lithia (Li2O) (space group Fm-3m, no. 225), under biaxial strain of +2% in the (111) plane
functional: PBE+D3(BJ)
calculated band gap: 5.0 eV
experiment: unstrained Li2O (Fm-3m): band gap = 8.0 eV

SrTiO3 (space group R3m)
functional: PBE
volume: 12 Å³/atom
experiment: SrTiO3 (Pm-3m): volume = 11.91 Å³/atom (diffraction)

alpha-quartz SiO2 (space group P3121), +2.25% biaxial strain in the (0001) plane, other dimensions held
functional: PET-OMAD-S (machine-learned potential)
lowest optical phonon at the zone centre (negative if imaginary): 107.2 cm⁻¹

ordered Cd0.5Zn0.5O (space group R3m, no. 160), under biaxial strain of -0.5% in the (11-20) plane
functional: SevenNet-l3i5+D3(BJ) (machine-learned potential)
remark: without LO-TO splitting
highest zone-center phonon: 541 cm-1